Compound; Space group; Case; Method; Remark; Magnetic moment [μ_B/atom]; observed
Ba2FeTaO6; P4/mmm; +1.6% biaxial strain in the (001) plane; hybrid DFT (HSE06); not the ground state; 0.50; -
W2V2S5Te3; P3m1, #156; on the lattice of W2Mo2S5Te3; HLE17; -; 0.24; -
antiperovskite Fe3CuN; -; -; DFT (LDA); -; 0.77; -
IrF4; Fdd2, #43; +1% biaxial strain in the (100) plane; DFT (LDA); -; 0.20; -
HfZr2VTe8; P2/m, #10; -; DFT (LDA); -; 0.12; -
FeCo2PdNi4; P-4m2, #115; -; optPBE-vdW; -; 1.10; -
Co5Pb; Cmmm, #65; spins ferromagnetic; DFT (PBEsol); -; 1.09; -
FeRuZn6; Cmcm; +2.25% shear strain between [010] and [001]; DFT (PBEsol); -; 0.00; -
LaCrCl2F4; I4/mmm, #139; spins alternating (101) planes; DFT (PBEsol); -; 0.00; -
Rb2NaSmCl6; Fm-3m, #225; on the lattice of Cs2NaSmCl6; DFT (r2SCAN); -; 0.50; -
CdI2-type FeBr2; -; spins 120° spiral; DFT (LDA); -; 0.00; FeBr2 (P-3m1): saturation moment per atom 1.416 μB (in a saturating field, 4.2 K, magnetization above the metamagnetic transition at 3.15 T)
FeCu12In3; P4/mmm, #123; on the lattice of FePt12In3; DFT (r2SCAN); -; 0.20; -
MnCo3; P4/mmm, #123; -; DFT (r2SCAN); -; 2.21; Co0.75Mn0.25 (alloy, Fm-3m): saturation moment per atom 0.5 μB (magnetisation)
Dy2BiO2; I4/mmm; -; hybrid DFT (HSE06); -; 2.04; -
CaMgMnGa2; P4/mmm, #123; -; DFT (r2SCAN); -; 0.23; -
Co5PdNi2; R3m; -; DFT (PBEsol); -; 1.23; -
Fe2PdMn6; C2/m, #12; +1.6% biaxial strain in the (001) plane; DFT (r2SCAN); "not the ground state; doubtful"; 1.15; -
Re4Fe2PdNi3; P4mm, #99; -; DFT (r2SCAN); -; 0.46; -
alpha-oxygen (O); -; started as C2/m; DD-r²SCANH; -; 1.00; -
HgRhF6; R-3, #148; -; hybrid DFT (HSE06); -; 0.12; -
Fe5Si; C2/m, #12; spins ferromagnetic; r²SCAN+rVV10; -; 2.07; -
CaCoS2O8; C2/m, #12; -; BEEF-vdW; -; 0.25; -
Ce2Ir3PdSi4; P-4m2, #115; at 10 GPa; hybrid DFT (HSE06); -; 0.18; -
Ni3Cu2; R-3m, #166; -; DFT (LDA); -; 0.27; -